{"formula": "alpha-tin(II) oxide", "sg": "P4/nmm", "measured": "band gap = 0.7 eV", "xc": "r²SCAN", "calculated band gap [eV]": 0.26}
{"formula": "rock-salt InAs", "sg": "Fm-3m", "case": "(001) surface, 8.5 Å film", "measured": "bulk InAs (F-43m): band gap = 0.36 eV", "xc": "GGA-PBEsol", "calculated band gap [eV]": 0.00}
{"formula": "CsPbBr3", "sg": "I4/mcm", "case": "(100) surface, 4.0 Å film", "xc": "LDA", "calculated band gap [eV]": 1.69}
{"formula": "C40 CrSi2", "sg": "P6222", "measured": "band gap = 0.3 eV (approximate value)", "xc": "HSE", "calculated band gap [eV]": 1.40}
{"formula": "α-cristobalite silicon(IV) oxide", "measured": "SiO2 (amorphous, fused silica): band gap = 9.0 eV (298 K)", "xc": "r²SCAN", "calculated band gap [eV]": 6.27}
{"formula": "tetrachlorotitanium", "sg": "P2/c", "xc": "HSE", "calculated band gap [eV]": 3.67}
{"formula": "TaSiC2", "sg": "P3m1", "case": "(11-20) surface, 6.4 Å film", "xc": "LDA", "calculated band gap [eV]": 0.00}
{"formula": "Mg3Cd3SeTe5", "sg": "Cm", "xc": "LDA", "calculated band gap [eV]": 1.29}